Formula & Symmetry & System & observed & Theory & Remark & Result \\
\hline
ordered CuGa₀.₅Al₀.₅Te₂ & I-42m & - & CuGa0.5Al0.5Te2 (alloy, I-42d): band gap = 1.42 eV (nanostructure) & HSE06 & - & theoretical electronic band gap 1.08 eV \\
orthorhombic lanthanum chromite & - & (121) surface & - & r²SCAN+rVV10 & - & EA (semi-local DFT) 2.66 eV; VBM depth below vacuum (semi-local functional) 5.12 eV \\
lanthanum metaphosphate & C222₁ & - & - & r²SCAN+U, at the ground state's structure & - & estimated depth of the Ce³⁺ 5d level below the conduction band edge 1.30 eV \\
La3N2Cl3 & Cmcm & - & - & HSE06 & - & theoretical direct band gap 3.02 eV; theoretical fundamental gap including spin–orbit effects 2.98 eV \\
B3 magnesium selenide & - & - & - & perturbation theory for the dielectric response (r²SCAN) & - & high-frequency dielectric constant ε_∞ used in the polaron model 4.24 \\
Li₂PtSn₂ & I4₁/amd & - & - & r²SCAN+rVV10 & - & compression modulus 71 GPa \\
HoAgTeS & P3m1 & - & - & r²SCAN+rVV10 & - & atomic volume 26.9 Å³ per atom \\
Ba3ZnB5O10(PO4) & Pmn21 & - & - & HSE06 & - & theoretical direct band gap 6.92 eV \\
Ta₂Se & P4/nmm & - & - & r²SCAN+rVV10 & - & shear modulus 48 GPa; elastic modulus (E) 123 GPa \\
PtBe₈Ge₇As₁₆ & I-4 & - & - & r2SCAN & - & formation energy -0.21 eV/atom \\
Li₅YS₄ & P2/m & - & - & HSE06 & - & theoretical electronic band gap 3.48 eV \\
Tb(SO3)Cl & Pnma & - & - & r²SCAN+rVV10 & 4f moments left out & magnetic moment per atom 0.00 μB per atom \\
Y₂O₂(O₂) & C2/m & - & - & r2SCAN & - & interband spacing to the next-higher band at the electron band edge 1.54 eV; closest approach in energy of the top valence band to the next lower band around the VBM 0.06 eV; hole effective mass in the lightest direction 1.46 m0; highest hole effective mass in any crystal direction 7.20 m0; depth of the highest opposite-spin valence state below the valence band maximum 0.00 eV; energy separation between the highest and second-highest valence bands at the VBM k-point 0.85 eV \\
Zn₁₆SbSe₁₅ & Cm & (010) surface & - & PBEsol & - & E_surf 0.36 J/m2 \\
HoRh4Si2 & Pnma & (210) surface & - & r2SCAN & - & E_surf 1.90 J/m2 \\
LaAg₅F₈ & I-4m2 & - & - & r²SCANh & - & theoretical direct band gap 2.46 eV; volumetric mass density 6.45 g/cc; energy relative to competing phases 40 meV per atom \\
Ir₄CuB₃ & Pmmm & - & - & r2SCAN & - & atomic volume 11.3 Å³ per atom \\
Ba₆Al₂O₈(O₂) & I4/m & - & - & a search for surface states (r²SCAN) & - & surface band gap (semilocal DFT) 2.49 eV \\
Ag₂HgSiSe₄ & I-4 & (100) surface & - & r2SCAN & - & E_surf 0.29 J/m2 \\
Lu8CuGe3O20 & P1 & - & - & r2SCAN & - & compression modulus 94 GPa \\
Rb2Te2 & P-62m & - & - & r²SCAN+rVV10 & - & volumetric mass density 3.79 g/cc; energy relative to competing phases 31 meV per atom; atomisation energy per atom 2.67 eV/atom \\
Ga₈BiSb₇ & F-43m & (110) surface & - & r²SCAN+rVV10 & - & E_surf 0.66 J/m2 \\
Zn3Al2Te6 & C2 & - & - & r2SCAN & - & atomic volume 30.1 Å³ per atom \\
Ca₄ZnO₅ & I4 & - & - & DD-r²SCANH with spin-orbit coupling & - & theoretical electronic band gap 6.17 eV \\
ordered HfGe₀.₅Si₀.₅O₄ & I-4 & - & - & HSE06 & - & clamped-ion dielectric permittivity ε(∞) 3.98; lowest optical phonon frequency ω_opt(Γ) 146 cm^-1; highest optical phonon frequency for q → 0 including the nonanalytic term 964 cm^-1 \\
ordered Sb₂Se₁.₅S₁.₅ & P2₁/m & - & - & a fit to the RPA's screening (on r²SCAN's bands) & - & inverse range of the dielectric screening 1.20 Å⁻¹ \\
filled skutterudite Co₄SnSb₁₂ & - & - & - & r²SCAN+rVV10 & - & magnetic moment per atom 0.00 μB per atom \\
ThCuAl₂ & Cmcm & (131) surface & - & r2SCAN & - & ΔE_ads(H₂O) at the r²SCAN level -0.90 eV; ΔE_ads(NH₃) at the r²SCAN level -1.04 eV; r2SCAN adsorption energy difference (H₂O minus NH₃) 0.148 eV \\
Sr₇Al₁₂ZrO₂₄Se₂ & Cm & - & - & r2SCAN & - & theoretical electronic band gap 0.13 eV \\
BiSbS₃ & Pnma & - & - & r²SCAN+rVV10 & - & formation energy -0.39 eV/atom \\
Sc₆In₂N & Fm-3m & - & - & PBEsol & - & atomic volume 19.6 Å³ per atom \\
ordered Ga₄Sn₀.₅Ge₀.₅Sb₂Te & P-42m & - & - & r²SCAN+rVV10 & - & compression modulus 53 GPa \\